Au1 Pd4 Sn1 [C2/m], -0.75% uniaxial deformation along [001] by PBEsol => volume 15.7 Å³ per atom
Na2SeS [P63mc] by LAK => directional harmonic mean hole mass ⟨1/m_h*⟩⁻¹ 0.907 m₀, mixing energy relative to NaSe and NaS in the P63/mmc structure 13.29 meV atom⁻¹
Ga1 S4 Sb3 Te2 [Cm] by SOGGA => near-Fermi-level density of states (DOS, window half-width ≈ 0.2 eV) 0.244 states/eV per atom
CaMgGe2Al [I-4m2] by HSE06 => near-Fermi-level density of states (DOS, window half-width ≈ 0.2 eV) 0.292 states/eV per atom
2H-AuAlO2 by PBEsol => lattice thermal conductivity (κ_xx + κ_yy + κ_zz)/3 at 300 K 38.08 W/mK, κ_L perpendicular to c at 300 K 41.09 W/mK, κ_ph ∥ c at 300 K 32.05 W/mK, direction-averaged lattice contribution to the thermal conductivity at 300 K with every element isotopically pure 38.12 W/mK
Ge1 Mn1 Sc1 [P-62m] by PET-OMat-S (machine-learned potential) => volume 16.5 Å³ per atom
Cr3 Si1 W2 [Amm2] by PBEsol => lowest optical phonon frequency at Γ (imaginary shown as negative) 148.8 1/cm
MgBi2 [I4122] by PBEsol => second-order elastic constant C44 11.30 GPa, VRH Poisson's ratio 0.399
Sc2InAlN4 [R-3m] by HSE12 => calculated min. direct gap 3.757 eV
Hf1 O3 Zn1 [R3c], uniaxially strained by +1.5% along [1-100], zero transverse strain by HISS => calculated energy gap 6.23 eV
Ga6 Hf1 Sc1 [P4/mmm] by PBEsol => volume 16.5 Å³ per atom
wurtz-kesterite Ag2ZnSiS4, (010) biaxial strain, ε = +1.5% by LDA => volume 19.9 Å³ per atom
Hf1 Lu2 N3 [P-3m1] by PET-OMat-S (machine-learned potential) (remark: without LO-TO splitting) => top zone-centre optical mode 529 1/cm
As2 Ca2 Zn1 [Cmc21] by SevenNet-0 (machine-learned potential) => bulk modulus B_0 44 GPa
Mg1 Nb1 Pt2 [Cmmm] by SevenNet-l3i5 (machine-learned potential) => volume 16.6 Å³ per atom
FrCsAgGaCl6 [F-43m], on the lattice of FrCsAgInCl6 by r²SCAN => lowest optical phonon frequency at Γ (imaginary shown as negative) 34.28 1/cm, average high-frequency dielectric constant 3.375, isotropically averaged refractive index n(λ → ∞) 1.837, optical birefringence (extraordinary minus ordinary) 0.000
Pb1 Se1 [I4/mmm], under 2 GPa by r2SCAN+rVV10 => lowest optical phonon frequency at Γ (imaginary shown as negative) 32.15 1/cm
S2 Se4 Zr3 [P3m1] by r2SCAN+D3(BJ) => formation energy from the elements -1.68 eV atom⁻¹
Be2 Cd2 S3 Se1 [Amm2], under 7.5 GPa by r²SCAN => static k value 8.5
Pb2 S3 Se1 Sn2 [R-3m], -3% uniaxial deformation along [0001] by r²SCAN => lowest optical phonon frequency at Γ (imaginary shown as negative) -55.38 1/cm
CsY2TlSe4 [P-6m2], +0.5% uniaxial strain along [0001] by MS-B86bl => volume 31.8 Å³ per atom
RuPt2AgAl2 [P-4m2] by r2SCAN+SOC => near-Fermi-level density of states (DOS, window half-width ≈ 0.2 eV) 0.645 states/eV per atom
In1 O1 Sr3 [Pm-3m], (001) biaxial strain, ε = -1% by HSE03 (remark: without LO-TO splitting) => top zone-centre optical mode 230 1/cm
Ba1 Mg1 [Imma] by N12 => volume 40.3 Å³ per atom
F6 Li2 Mo1 Na1 [R-3], -3% uniaxial deformation along [0001] by mBJ => largest local magnetic moment (spin contribution) 2.736 μB
Co1 Lu1 O1 P1 [P4/nmm], (001) biaxial strain, ε = -0.75% by r²SCAN => unit-cell parameter a 3.744 angstrom, c-axis lattice parameter 7.799 angstrom, mass per unit volume 8.535 g/cc, average nearest-neighbor distance 2.180 angstrom, minimum first-shell coordination distance d_min of P 2.185 angstrom, longest center-to-vertex distance in the P coordination polyhedron 2.185 angstrom
ScNbO4 [Pnc2] by TASK => calculated min. direct gap 4.312 eV; vs expt.: ScNbO4 (monoclinic wolframite-type, P2/c): band gap = 4.8 eV (powder, UV-vis diffuse reflectance)
Mg3 O5 Zn2 [C2/m] by DD-r2SCANH => calculated min. direct gap 6.338 eV
marcasite FeTe2, under 4.5 GPa by PBEsol (remark: without LO-TO splitting) => top zone-centre optical mode 295 1/cm
Mg3Sc4Ta [P4/mmm] by HISS => near-Fermi-level density of states (DOS, window half-width ≈ 0.2 eV) 0.602 states/eV per atom
Mg3 Rh1 Sc2 [P4/mmm] by r²SCAN => formation energy from the elements -0.39 eV atom⁻¹
Ag2ScInBr6 [R3] by PBEsol (remark: without LO-TO splitting) => top zone-centre optical mode 216 1/cm